compound  space group  system  theory  remark  result  measured
AgCdInS3  P1  compare: mixture  RPBE  -  GGA-RPBE atomic volume 26.63 Å³/atom; formation energy computed using the RPBE functional -0.483 eV/atom  -
tripotassium sodium disulfate  P-3m1  -  HSE06  -  calculated minimum direct band gap 7.57 eV  -
zircon-type ZrSiO4  -  -  r²SCAN  -  density 4.63 g/cm³; decomposition energy (negative if stable) -40 meV atom⁻¹; atomisation energy per atom 7.04 eV/atom  density 4.6 g/cm³ (zircon, pycnometry)
ZrOs (B2) with the Os-richness parameter set to 0.25  -  -  PBE surface energies in the Wulff construction  -  {100} facet exposure percentage 10.6 %  -
HgBe14S15  I-4  -  r²SCAN  -  cell volume per atom 15.1 Å³/atom  -
CoAlO3  R-3  ion: Cu, by: interstitial, directions: 1  r2SCAN+U (on a learned potential's structures, which DFT didn't relax again where its forces were small, with any size correction from that potential's own relaxations)  -  Em(Cu_i) 3.39 eV  -
GeOF2  Cmcm  -  HSE06  -  calculated minimum direct band gap 5.67 eV  -
CaAuSi  Imm2  -  r²SCAN  -  cell volume per atom 20.0 Å³/atom  -
CrTiO5  Cc  (11-1)-oriented surface, ISPIN = 1  r2SCAN+rVV10  may be polar  surface energy γ 0.59 J m⁻²  -
(HF)3(HBr)(CH3SH)  -  -  counterpoise-corrected MP2/CBS with CCSD(T) correction for pairs  -  relative many-body contribution to the interaction energy 35.2 %; lowest monomer removal energy 24.5 kJ/mol  -
aluminum-doped 4H-SiC with a doping concentration of 10^20.3 cm⁻³, grown at 2200 °C and anion share 1  -  -  VASP (PBEsol with hybrid band edges)  -  log₁₀ of the hole density in cm⁻³ 17.96; log10 of the solubility limit in cm⁻³ 20.36; dopant chemical potential relative to saturation -0.0450 eV  -
HF with acetic acid, 200 °C, 15000 Pa  -  -  B3LYP-D3(BJ) saddle energies with OrbMol vibrations in Eyring rates  the pressure is the additive's, beside 1,000 Pa of HF  relative contribution of the additive-assisted pathway to the total nitride etch rate 0.97; log10 of the nitride etching rate in nm min⁻¹ -1.54; base-10 logarithm of the selectivity for nitride 3.96  -
Si: silicon with 2 O added, structure 494a51  -  -  Ours   (PBEsol)  -  energy relative to the starting structure -0.69 eV  -
K2CdBr2F2  I4/mmm  -  r2SCAN, averaged at 300 K  -  average hole effective mass 3.63 m_0  -
rutile GeO2  P42/mnm  (100) surface  r2SCAN+rVV10  -  IP 8.72 eV  -
Pr2Ni3Ge5  Ibam  hydrogen in an interstitial position (H_i)  r²SCAN  4f moments left out  E_bind (single H interstitial) -0.55 eV; effective volume of one added hydrogen atom 4.6 Å^3; change in total cell magnetisation on addition of one hydrogen atom 0.00 μ_B  -
LiZr2Te3  P6_3/mmc  -  r2SCAN+rVV10  -  density 6.53 g/cm³; atomisation energy per atom 4.61 eV/atom; electronic DOS g(EF) 0.541 per eV per atom  -
CuZrTe2  Pm  -  r2SCAN+rVV10  -  E_form -0.61 eV/atom  -
Mg2Cu2GaAl  Cmcm  -  r²SCAN  -  E_form -0.22 eV/atom  -
C15 LaOs2  Fd-3m  (111)-oriented surface, alternate slab termination  r²SCAN  -  surface energy γ 1.54 J m⁻²  -
gallium arsenate  I-4  -  r2SCAN+rVV10  -  cell volume per atom 15.6 Å³/atom  GaAsO4 (P3121): volume 13.63 Å³/atom (293 K, diffraction)
CsIr2AsP  I4mm  -  PBE  -  E_form -0.57 eV/atom  -
TiNb4AlSn2  I4/mcm  helium in an interstitial position (He_i)  PBEsol  -  E_bind (single He interstitial) -2.77 eV; effective volume of one added helium atom 5.2 Å^3; change in total cell magnetisation on addition of one helium atom 0.00 μ_B  -
NaBa3SbO6  R-3c  -  r²SCAN  -  calculated VBM–CBM gap 3.71 eV  -
RaBaH4  Pmc21  -  r²SCAN  -  density 5.20 g/cm³; decomposition energy (negative if stable) 2 meV atom⁻¹; atomisation energy per atom 2.72 eV/atom  -
Sr3Cu2As2F2  R-3m  -  r²SCAN  -  magnetization M 0.00 μB per atom  -
H|Si1Ge2Si1|CH3 at −2.8% strain with 16.5×10¹² holes per cm²  -  -  VASP (PBE, rigid bands)  -  bandgap Stark shift -32 meV  -
YPdAs  P4/nmm  -  r2SCAN+rVV10  -  magnetization M 0.00 μB per atom  -
C49 titanium disilicide  -  (010)-oriented surface  PBE  -  E_vac − EF 4.18 eV  TiSi2 (Fddd): work function 4 eV
SiHMe2(N1CCCC1), 100 °C  -  -  Ours   (PBE-D3)  -  oxide-surface transition-state energy 0.06 eV; reaction energy ΔE on oxide -0.59 eV; decimal logarithm of the selectivity in favour of oxide 9.73  -
Rb2CF6  P-42_1m  -  r²SCAN  -  density 3.15 g/cm³; decomposition energy (negative if stable) 23 meV atom⁻¹; atomisation energy per atom 3.97 eV/atom  -
PbAl2O4  Ama2  -  vdW-DF3-opt2  -  cell volume per atom 14.2 Å³/atom  volume 14.14 Å³/atom (diffraction)